DFT results

[LDA] TaWTe4 (P-6m2) (remark: doubtful: it includes the strain energy of another functional's geometry): E_f = -0.20 eV per atom
[GGA-PBE] Al3Cu (Pm-3m): theoretical energy band gap = 0.00 eV
[GGA-PBEsol] CrB4 (Pnnm), (010) surface, 10.9 Å film: E_vac − E_F = 5.95 eV
[GGA-PBE] pyrolusite (manganese dioxide), (001) surface plane, film thickness 7.2 Å (remark: not the ground state): D(E) averaged from about 0.2 eV below to about 0.2 eV above E_F = 0.520 states/eV per atom, spin polarisation of the electronic states near the Fermi level = 76.27 %, maximum atom-resolved spin moment = 2.463 Bohr magnetons
[GGA-PBE] MoN2W (Pmm2): D(E) averaged from about 0.4 eV below to about 0.4 eV above E_F = 0.540 states/eV per atom
[SevenNet-0 (machine-learned potential)] iron(III) oxide (R-3c): mean atomic volume = 10.7 Å³/atom; vs experimental value: volume 10.09 Å³/atom (diffraction)
[TPSS] C15 CaAl2 (Fd-3m), Pb substituting for Al, 1 in 16: D(E) averaged from about 0.4 eV below to about 0.4 eV above E_F = 0.484 states/eV per atom
[GGA-PBE] La2BiAlO6 (R-3): mean atomic volume = 14.1 Å³/atom
[GGA-PBEsol] nickel (Fm-3m), (111) surface plane, film thickness 7.9 Å: E_vac − E_F = 5.24 eV; vs experimental value: work function 5.35 eV (fcc, single crystal, (111) face, photoemission)
[GGA-PBEsol] Bi4HfSb2Sr (P-4m2): E_f = -0.21 eV per atom
[HSE] MgP2S6Sn, substitutional silicon impurity at the phosphorus site (Si_P) in a sheet, 1-in-6 replacement: theoretical width of the largest electronic gap close to E_F = 2.114 eV, net spin magnetic moment per cell = 1 Bohr magnetons, maximum atom-resolved spin moment = 0.059 Bohr magnetons
[optB86b-vdW] AgBrClNa (R3m), neutral bromine antisite on the silver site (Br_Ag), periodic cell with 28 atoms: theoretical width of the largest electronic gap close to E_F = 1.416 eV, theoretical energy separation between the highest filled and lowest empty states = 1.416 eV
[SevenNet-0 (machine-learned potential)] HfN2Nb (P3m1), neutral vacancy on the niobium sublattice (V_Nb), 36-atom supercell, referenced to the pure elements: ΔE_f = 1.55 eV
[PW91] Ag3Pd, slab model of the (100) surface, approximately 10 Å thick, with Cd on the outermost Pd sites: D(E) averaged from about 0.2 eV below to about 0.2 eV above E_F = 0.347 states/eV per atom
[GGA-PBE] wurtzite CdTe (P63mc), (10-10) surface, 12.1 Å film: electron affinity (EA) = 4.09 eV; vs experimental value: CdTe (zinc blende, F-43m): electron affinity 4.3 eV
[GGA-PBEsol] carbon, substitutional phosphorus (P_C) in a sheet, 1-in-32 replacement: electron affinity (EA) = 4.29 eV
[GGA-PBEsol] diamond cubic silicon (Fd-3m): theoretical E_g (direct) = 2.516 eV; vs experimental value: smallest direct gap 3.4 eV (diamond, approximate)
[r2SCAN+rVV10] tetragonal tungsten disilicide, biaxially strained by -2.4% in the (001) plane: D(E) averaged from about 0.4 eV below to about 0.4 eV above E_F = 0.113 states/eV per atom
[GGA-PBE] titanium dioxide (I4/mmm) (remark: doubtful: it includes the strain energy of another functional's geometry): E_f = -2.99 eV per atom; vs experimental value: TiO2 (rutile, P42/mnm): formation enthalpy -225.7 kcal/mol
[GGA-PBE] Cd2SeTe (P1), neutral selenium antisite on the tellurium site (Se_Te) (site 1 of 3), 24-atom supercell, referenced to the pure elements (remark: doubtful: it includes the strain energy of another functional's geometry): ΔE_f = -0.36 eV
[rev-vdW-DF2] Sb2SnTe4 (R-3m), 2D sheet, 2-layer-thick film: ionization potential (IP) = 4.87 eV
[GGA-PBEsol] Ga2Al5As5Sb2 (Cm), Sn substituting for Al (site 1 of 5), 1 in 15: cell parameter a = 7.153 Å, cell parameter along the b axis = 4.130 Å, c-axis length = 23.62 Å, doped-site bond distance d_avg, averaged over the 4 nearest neighbours = 2.726 Å, ΔV_atom/V_atom = 1.650 %
[PET-MAD-S 1.6 (machine-learned potential)] Al3As2InN2 (Pm): isotropic shear modulus μ (Hill approximation) = 48.60 GPa, modulus of elasticity (Hill average) = 124.5 GPa, max. Γ phonon freq. (computed cell) = 678.4 cm^-1, ν_H = 0.281, isotropic aggregate V_P = 5.963 km/s, v_t (polycrystal) = 3.291 km/s
[GGA-PBE] GaMnNi2 (I4/mmm), (100) surface plane, film thickness 5.6 Å: D(E) averaged from about 0.2 eV below to about 0.2 eV above E_F = 0.671 states/eV per atom, spin polarisation of the electronic states near the Fermi level = -30.27 %, maximum atom-resolved spin moment = 3.826 Bohr magnetons
[PET-OMAD-S (machine-learned potential)] GaInP2 (Pmn2_1): mean atomic volume = 22.6 Å³/atom
[GGA-PBE] AlBiGaSb (R3m): cell parameter a = 4.477 Å, c-axis length = 21.93 Å, crystal density = 5.596 g/cm^3, mean nearest-neighbour (NN) spacing = 2.722 Å, shortest nearest-neighbor distance = 2.703 Å
[PET-OMAD-S (machine-learned potential)] Sc8AlInN10 (P2/m): isotropic shear modulus μ (Hill approximation) = 141.4 GPa, modulus of elasticity (Hill average) = 342.0 GPa, max. Γ phonon freq. (computed cell) = 675.6 cm^-1, ΔH_mix relative to Sc4InN5 (R-3m) and Sc4AlN5 (R-3m) = 10.55 meV per atom, ν_H = 0.209, isotropic aggregate V_P = 8.918 km/s
[r²SCAN] BiScSe2Te (R3m), 2D sheet, 1 ML (remark: doubtful: it includes the strain energy of another functional's geometry): E_f = -0.98 eV per atom
[LDA] MoSe4W (C2/m), 2D sheet, 2-layer-thick film: ionization potential (IP) = 5.34 eV
[rev-vdW-DF2] MoSeTe3W (P3m1), neutral tungsten antisite on the tellurium site (W_Te) (site 2 of 3), periodic cell with 24 atoms: mean radial displacement of the defect's first coordination shell (positive outward) = -0.178 Å, greatest distance moved by any host atom = 0.181 Å
[GGA-PBEsol] C2HfSi (P6_3mc), substitutional gallium impurity at the silicon site (Ga_Si), ε_biaxial = +0.8%, strain plane (0001) in the ordered-cell basis, doping level 1/8: theoretical width of the largest electronic gap close to E_F = 1.088 eV, theoretical energy separation between the highest filled and lowest empty states = 0.000 eV
[PBE+D3(BJ)] Mo2S2SeTe5W2 (Pm): average distance d_avg from Se to the 3 nearest atoms = 2.528 Å, average distance d_avg from Te to the 3 nearest atoms = 2.719 Å